First-principles data

The (010) surface of Zn2SiO4 (space group Pbam) (4.7 Å film) was studied in rigid-ion Morse (force field), where its E_surf equals 1.73 J/m2.
Within PET-MAD-S 1.6 (machine-learned potential), the (010) B27 titanium monosilicide surface (3.6 Å film) is found to have an E_surf of 1.99 J/m2.
Within DFT (PBE), a molybdenum dopant on a tungsten site in WAl4 (space group #87) (1 in 5) is found to have an energy of substitution of -0.53 eV.
Within DFT (PBE), the (100) surface of MgHg4Te5 (space group I-4m2) (4.6 Å film) is found to have an ionization potential (IP) of 5.19 eV.
Nb2WCN2 (space group #156) was studied in PET-OMAD-S (machine-learned potential), where its volume per atom equals 10.6 Å3/atom.
When bulk CuNbO3 (C2/m) is measured, the smallest direct gap is 2.09 eV (powder, diffuse reflectance). Within DFT (PBEsol), the (11-20) CuNbO3 surface (space group #167) (10.3 Å film) is found to have a calculated minimum vertical band gap of 0.904 eV.
the (100) LaNiGa2 surface (space group #65) (10.7 Å film) was studied in DFT (PBE), where its average nearest-neighbor distance equals 2.614 Å, its distance between the top and bottom atomic planes of the slab equals 8.757 Å and its minimum nearest-neighbour distance equals 2.379 Å.
Within DFT (PBEsol), the (100) surface of Ag2InAlSe4 (space group I-4) (15.0 Å film) is found to have an E_surf of 0.59 J/m2.
Within DFT (PBE), the (100) YZnAsO surface (space group #129) (4.0 Å film) is found to have an ionization potential (IP) of 4.24 eV.
Within DFT (PBEsol), the (11-20) Na3LiS4 surface (space group #187) (6.5 Å film) is found to have an ionization potential (IP) of 4.17 eV.
The (110) surface of Fe2Ni (space group I4/mmm) (8.6 Å film) was studied in DFT (PBEsol), where its D(E) averaged from about 0.2 eV below to about 0.2 eV above EF equals 1.016 states/eV per atom, its spin polarization around the Fermi energy equals -43.09 % and its max. atomic spin moment ms equals 2.835 Bohr magnetons.
Within DFT (PBEsol), LiZnPTe3Se (space group #1) (remark: doubtful: the cell and its end members may not have kept one structure) is found to have an enthalpy of mixing ΔH_mix from the I-4 end members LiZnPTe4 and LiZnPSe4 of -1.767 meV per atom.